DFT results

Yb2Zr4O11 (space group Cm)
functional: r²SCAN
volume per atom: 12.0 Å³/atom

CaCuAl3 (space group Pnma)
functional: r²SCAN
volume per atom: 18.4 Å³/atom

Ra2SmBiO6 (space group Fm-3m)
functional: r²SCAN
volume per atom: 16.9 Å³/atom

AgZnF5 (space group P-1)
functional: r²SCAN
volume per atom: 15.0 Å³/atom

Sr2Mg3AlSn4 (space group P-4m2)
functional: r²SCAN
volume per atom: 27.6 Å³/atom

Li3CeY2Te6 (space group C2/m)
functional: r²SCAN+rVV10
volume per atom: 29.2 Å³/atom

Mn6NiRh5 (space group Immm)
functional: r²SCAN
volume per atom: 13.6 Å³/atom

Sc3Zr3FeSb2 (space group P-62m)
functional: r²SCAN
volume per atom: 22.2 Å³/atom

YZrO3 (space group C2)
functional: r²SCAN
volume per atom: 13.8 Å³/atom

Na2Sb(SO4)F3 (space group Cmce)
functional: r²SCAN
volume per atom: 13.5 Å³/atom
experiment: volume 13.58 Å³/atom (diffraction)

Ti2VCo3 (space group P4/mmm)
functional: r²SCAN
volume per atom: 12.9 Å³/atom

Au2ZrGa (space group I4/mmm)
functional: r²SCAN
volume per atom: 18.2 Å³/atom

MnI2·2H2O (space group C2/m)
functional: r²SCAN+U+rVV10
volume per atom: 17.4 Å³/atom

Ca4InBi (space group P4/mmm)
functional: r²SCAN
volume per atom: 36.8 Å³/atom

InCrBr3 (space group P2_1/c)
functional: r²SCAN+U+rVV10
volume per atom: 28.3 Å³/atom

Cs3LiCu2Br8 (space group C2/m)
functional: r²SCAN+U+rVV10
volume per atom: 33.4 Å³/atom

C10H13N2O7Re (space group P-1)
functional: r²SCAN+rVV10
volume per atom: 9.4 Å³/atom

LiPuOSe (space group P4/nmm)
functional: r²SCAN
volume per atom: 17.9 Å³/atom

Mg2NbIr2 (space group Cmmm)
functional: r²SCAN
volume per atom: 17.6 Å³/atom

Ca2LaPd2 (space group P2_1/m)
functional: r²SCAN
volume per atom: 28.4 Å³/atom

ScIn2NpO8 (space group Cmmm)
functional: r²SCAN
volume per atom: 13.2 Å³/atom

Ti3Cu4 (space group I4/mmm)
functional: r²SCAN
volume per atom: 13.7 Å³/atom
experiment: volume 13.86 Å³/atom (diffraction)

SrY2AgAu2In3 (space group Amm2)
functional: r²SCAN
volume per atom: 23.9 Å³/atom

AlI3Cl4 (space group Pmn2_1)
functional: r²SCAN+rVV10
volume per atom: 35.0 Å³/atom

BaPd12Si6 (space group R-3m)
functional: r²SCAN
volume per atom: 16.4 Å³/atom

Mn2Sn (space group Pnma)
functional: r²SCAN
volume per atom: 17.2 Å³/atom
experiment: Mn2Sn (P63/mmc): volume 15.48 Å³/atom (diffraction)

CrCoH (space group Pmma)
functional: r²SCAN
volume per atom: 8.3 Å³/atom

Zr8Te2S (space group C2/m)
functional: r²SCAN
volume per atom: 22.2 Å³/atom

Zr3GaCN (space group P-3m1)
functional: r²SCAN
volume per atom: 15.2 Å³/atom

AgUI6 (space group P-31m)
functional: r²SCAN+rVV10
volume per atom: 40.0 Å³/atom

Gd2TeS2 (space group P-3m1)
functional: r²SCAN+rVV10
volume per atom: 26.9 Å³/atom

NaThCoH6 (space group F-43m)
functional: r²SCAN
volume per atom: 9.4 Å³/atom